Simulation summary

tetragonal LaVO4 (I41/amd), +2.25% biaxial strain in the (001) plane by SCAN → calculated bandgap 3.51 eV; vs measured: unstrained LaVO4 (monoclinic monazite, P21/c): band gap = 3.5 eV (powder)
triclinic C$_{14}$H$_{12}$O$_8$S$_4$ (P-1, No. 2), -1% uniaxial strain along [001] by rVV10 → calculated bandgap 0.76 eV
RhPdP (P4/nmm), on the lattice of RhPdAs by HSE06 hybrid DFT → calculated bandgap 0.00 eV
SO2 (Aea2), at 0.5 GPa by HSE06+D3 → calculated bandgap 4.39 eV
tetragonal UNTe (P4/nmm, No. 129) by rVV10 → calculated bandgap 0.00 eV
rhombohedral Y$_4$Ti$_3$O$_{12}$ (R-3, No. 148) by PBEsol+U → calculated bandgap 3.35 eV
monoclinic C$_8$H$_6$S$_2$ (P2$_1$/c, No. 14) by HSE06+D3(BJ) → calculated bandgap 3.44 eV
YAlCl6 (C2), -2% biaxial strain in the (001) plane by rev-vdW-DF2 → calculated bandgap 4.36 eV
cubic SrCaZrVO$_6$ (F-43m, No. 216) by vdW-DF-C09 → calculated bandgap 0.00 eV
C10H4Br2N4S4 (P21/c) by r²SCAN+D3(BJ) → calculated bandgap 1.41 eV
tetragonal Co$_4$ZnIn$_3$ (P4/mmm, No. 123) by OFR2 → calculated bandgap 0.00 eV
triclinic C$_{12}$H$_{12}$N$_2$S$_2$ (P-1, No. 2) by HSE06+D3 → calculated bandgap 3.50 eV
tetragonal TiW$_2$Al$_5$ (P4/mmm, No. 123), +1% uniaxial strain along [110] by HSE12s → calculated bandgap 0.00 eV
monoclinic C$_6$H$_6$Se$_6$ (P2$_1$/c, No. 14), on the lattice of C6H6S6 by HSE06+D3(BJ) → calculated bandgap 2.53 eV
rhombohedral BaCoNi$_3$O$_8$ (R-3m, No. 166) by HSE06 hybrid DFT → calculated bandgap 0.00 eV
orthorhombic PdZn$_4$ (Immm, No. 71) by HSE06 hybrid DFT (remark: doubtful: it relaxed to a cell whose proportions differ from the given one's by over 8%) → calculated bandgap 0.00 eV
hexagonal BaAu$_3$Ni$_2$ (P6/mmm, No. 191) by HSE06 hybrid DFT → calculated bandgap 0.00 eV
half-Heusler MnPtSn (F-43m) by HSE03 → calculated bandgap 0.00 eV
C6H10Cl4N4Pt (P-1), at 3 GPa by rVV10 → calculated bandgap 2.07 eV
orthorhombic TaSe$_5$ (Cmcm, No. 63), +0.5% biaxial strain in the (100) plane by optB88-vdW → calculated bandgap 0.00 eV
rhombohedral VS$_2$H (R3m, No. 160), +1% uniaxial strain along [1-100] by HSE06+D3 → calculated bandgap 1.69 eV
ZnV2Se4 (C2/m), +1% biaxial strain in the (001) plane by DFT (PBEsol) → calculated bandgap 0.00 eV
C6H14N4O4Te2 (P-1), at 2 GPa by r²SCAN+SOC → calculated bandgap 1.60 eV
monoclinic BaAg$_2$IrF$_8$ (P2/m, No. 10) by r2SCAN meta-GGA → calculated bandgap 0.00 eV